Computed values

Formula, Space group, Method, Valence-band-to-4f charge-transfer energy [eV], Lanthanide valence in the Hubbard-I approximation
Ba2YbSbO6, "Fm-3m, #225", "the Hubbard-I limit (on PBEsol, with multiplets scaled to measurement)", 3.8, 3
Eu2HfO4Cl2, I4/mmm, "the Hubbard-I limit (on PBEsol, with multiplets scaled to measurement)", 3.0, 3
NaEuMo2O8, P-3m1, "the Hubbard-I limit (on PBEsol, with multiplets scaled to measurement)", 3.6, 3
α-EuB3O6, -, "the Hubbard-I limit (on PBEsol, with multiplets scaled to measurement)", 3.0, 3